Computed values

* trigonal PbSiCSn (P3m1, trigonal): PBE (remark: doubtful) near-Fermi-level density of states (DOS, window half-width ≈ 0.2 eV) 0.306 states/eV per atom
* orthorhombic LiC (Immm, orthorhombic): AM05 calculated minimum direct band gap 3.222 eV
* tetragonal CsKBrI (P4mm, tetragonal), +2% (100) biaxial strain: PBEsol V/N 47.7 Å³ per atom
* LaBiAl2O6 (R32), -4.5% biaxial strain in the (0001) plane: CHGNet 0.3.0+D3(BJ) (machine-learned potential) strain energy E_s 46.53 meV/atom, average of the two in-plane principal stresses (tension taken as positive) -17.62 GPa
* cubic IrIn6Si2O8 (Fm-3m, cubic): PBE V/N 15.4 Å³ per atom
* 2H-WSSe, shear strain of +3.6% between the [0001] and [11-20] directions: PBE+D3(BJ) (remark: without LO-TO splitting) highest phonon wavenumber at q = 0 (without LO–TO splitting) 417 cm-1 [expt.: WSSe (Janus 2H-type monolayer, P3m1): highest zone-centre phonon = 423 cm⁻¹ (monolayer, 10 K, Raman)]
* tetragonal TaVSe5 (I4mm, tetragonal), under 1 GPa: PBE (remark: doubtful) magnetic moment per atom 0.07 Bohr magnetons per atom
* rhombohedral HfZrO4 (R-3m, rhombohedral): PBE0@PBE calculated minimum direct band gap 6.365 eV
* orthorhombic SnSi3O8 (Immm, orthorhombic), +1.5% (010) biaxial strain: PBEsol V/N 9.1 Å³ per atom
* tetragonal TiCo (P4/nmm, tetragonal): LDA density of states at the Fermi energy 1.587 states/eV per atom, Fermi-surface average of v_F 1.594 10⁵ m/s, spin polarization P close to the Fermi level -7.69 %, largest single-site spin moment (m_max) 0.726 Bohr magnetons
* trigonal Sn2Pt2S7Se (P3m1, trigonal): PET-OMAD-S+D3(BJ) (machine-learned potential) (remark: doubtful: it relaxed to a cell whose proportions differ from the given one's by over 8%) lowest zone-center optical phonon frequency (negative if imaginary) 28.78 cm-1
* D03 Fe3Ga (Fm-3m, cubic): PBEsol near-Fermi-level density of states (DOS, window half-width ≈ 0.2 eV) 0.821 states/eV per atom, Fermi-surface average of v_F 2.558 10⁵ m/s, spin polarization P close to the Fermi level -41.14 %, polycrystalline shear modulus in the Voigt-Reuss-Hill approximation 70.86 GPa, Hill-averaged Young's modulus 190.3 GPa, elastic modulus C11 230.0 GPa